Computed values

[r2SCAN+SOC] InCu4Sb (space group F-43m), Cd_Sb defect, 1 of 4 replaced (remark: doubtful): energy of substitution = -0.9 eV
[DFT-PBEsol] 9R-RuBaO3 (space group R-3m), N_O defect (site 1 of 2), 1 of 18 replaced: energy of substitution = 2.3 eV
[HSE12] CrCdTlCl6(11-20) surface (space group P312), 6.5 Å thick film: ionization potential = 8.2 eV
[MACE-MPA-0+D3(BJ) (machine-learned potential)] ScGaO3 (space group R-3): heat of formation = -2.8 eV atom⁻¹
[DFT-PBEsol] Zn3Ni12Ge (space group Im-3m): atomic volume = 11 Å^3/atom
[SevenNet-l3i5 (machine-learned potential)] Al3CoNb2 (space group P63/mmc): heat of formation = -0.5 eV atom⁻¹
[r2SCAN+D3(BJ)] GeP (space group R3m), 2D sheet, 2-layer: cleaving energy = 0.3 J/m^2
[DFT-r2SCAN] triclinic NbBiO4, Cu_Bi defect (7-fold site), 1 of 4 replaced: energy of substitution = 2.9 eV
[DFT-HSE06] Ba2SeH2 (space group P-3m1): computed direct band gap = 3.319 eV, harmonic mean of the directional hole effective masses = 0.661 m₀
[DFT-HSE06] GaNi2Si(110) surface (space group P4/mmm), 3.9 Å thick film (remark: doubtful: it includes the strain energy of another functional's geometry): γ_surf = 1.2 J/m^2
[vdW-DF2] HfLi2Na2O4(001) surface (space group C2/m), 12.2 Å thick film: electron affinity χ = 1.3 eV
[DFT-r2SCAN] SnNi (space group P63/mmc): atomic volume = 17 Å^3/atom; vs measured: volume = 18.18 Å³/atom (diffraction)
[MS-B86bl] Sc5CNCl7 (space group Cm), middle pair (remark: doubtful: it includes the strain energy of another functional's geometry): E_int of the pair (< 0 for attraction) = -0.102 eV
[DFT-PBEsol] Cu2Ga4P2Se3S (space group C2): heat of formation = -0.5 eV atom⁻¹
[DFT-HSE06] GaCo2Sc3 (space group P4/mmm), Mn_Co defect, 1 of 8 replaced (remark: doubtful): energy of substitution = 1.1 eV
[DFT-PBEsol] CdK2O2 (space group Pbcn), Sr_K defect, 1 of 16 replaced: energy of substitution = -1.4 eV
[PBEsol+D3] Al2Cu2Ag(100) surface (space group P4/mbm), 10.7 Å thick film (remark: doubtful: it includes the strain energy of another functional's geometry): γ_surf = 1.8 J/m^2
[DFT (LDA)] KGeH3 (space group Pmn21), v_K× defect, pure-element reservoirs, 40-atom supercell (remark: doubtful: it includes the strain energy of another functional's geometry): formation energy = 3.1 eV
[DFT-r2SCAN] Zn3Se2Te(100) surface (space group I-4m2), 6.1 Å thick film: γ_surf = 0.4 J/m^2
[DFT (LDA)] K2YSbS4 (space group P2/m), neutral Y-on-Sb antisite, 32-atom cell, from the pure elements (remark: doubtful: it includes the strain energy of another functional's geometry): formation energy = -5.1 eV
[DFT-r2SCAN] černýite (SnCdCu2S4), Pb_Cu defect, 1 of 8 replaced: unit cell dimension a = 5.672 Å, lattice constant c = 11.13 Å, mean distance between the dopant and its 4 nearest neighbours = 2.782 Å, volumetric strain based on volume per atom = 5.539 %
[HSE06+BSE] KCsAs2F8 (space group C2): binding energy of the lowest Q = 0 exciton = 2.188 eV, optical gap (lowest bright exciton) = 4.127 eV, threshold energy for strong absorption (10 per micrometer) = 4.003 eV, reflectance (589 nm) = 5.728 %, index of refraction n for 589 nm light = 1.629
[DFT-PBEsol] Ta2Se (space group P4/nmm), Cl_Se defect, 1 of 8 replaced: electronic DOS in a window of about ±0.4 eV centered on the Fermi energy = 0.635 states/eV per atom
[DFT (LDA)] CrB-type WB(100) surface, 4.7 Å thick film (remark: doubtful: it includes the strain energy of another functional's geometry): γ_surf = 4.4 J/m^2